According to DFT-PBEsol, AsNV3 [Cmcm] has a volume of 11.6 Å³ per atom. At the DFT-r2SCAN level, KLi3Te2 [C2/m] shows a volume of 27.7 Å³ per atom. According to r²SCANh, Cu2O2Sr [I41/amd] has a volume of 14.6 Å³ per atom. According to r²SCANh, CaLaMgO6Ta [P21] has a volume of 12.3 Å³ per atom. According to DFT-HSE06, AlGeSe [R-3m] has a volume of 26.1 Å³ per atom. According to DFT-r2SCAN, NbO5V [Pnma] has a volume of 16.5 Å³ per atom. According to r²SCAN+rVV10, CsInI2 [R-3m] has a volume of 48.4 Å³ per atom. According to DFT-r2SCAN, Zr2AsS [R3m] has a volume of 19.3 Å³ per atom. At the DFT-r2SCAN level, Ca3Ga2P4 [C2/c] shows a volume of 22.2 Å³ per atom. At the DFT-r2SCAN level, Heusler AlNi2Zr shows a volume of 14.1 Å³ per atom. According to DFT-r2SCAN, CaPd4Si3 [P4/mmm] has a volume of 16.5 Å³ per atom. According to DFT-r2SCAN, Al3Fe3Mn2 [Immm] has a volume of 13.1 Å³ per atom. According to r²SCAN+rVV10, Bi4Cl2O5 [P21/c] has a volume of 21.0 Å³ per atom. At the r²SCAN+rVV10 level, CrPTe3 [C2/m] shows a volume of 27.4 Å³ per atom. According to DFT-PBEsol, Zr2Nb2Rh [I4/mmm] has a volume of 18.1 Å³ per atom. According to DFT-r2SCAN, RbPd2Se3 [P-3m1] has a volume of 27.2 Å³ per atom. According to DFT-r2SCAN, Nb5S2Se2 [C2/m] has a volume of 18.0 Å³ per atom. According to DFT-r2SCAN, Sc4Pd2In5 [Pbam] has a volume of 21.2 Å³ per atom. At the DFT-r2SCAN level, BO4V [I-4] shows a volume of 14.0 Å³ per atom. Experiment gives SrY2O4 (Pnma) a volume of 14.58 Å³/atom (diffraction). According to DFT-r2SCAN, SrY2O4 [Pnma] has a volume of 14.6 Å³ per atom. Measurements on AgF (Fm-3m) find a volume of 14.89 Å³/atom (diffraction). At the DFT-r2SCAN level, AgF [Pm-3m] shows a volume of 13.2 Å³ per atom. At the DFT-HSE06 level, BiLaO8V2 [I-4m2] shows a volume of 14.7 Å³ per atom. At the r²SCAN+rVV10 level, Cd4Te3S [P3m1] shows a volume of 32.1 Å³ per atom. In the lab, CoAsS (Pca21) shows a volume of 14.49 Å³/atom (diffraction). According to r²SCAN+rVV10, cobaltite (cobalt arsenide sulfide) has a volume of 14.2 Å³ per atom.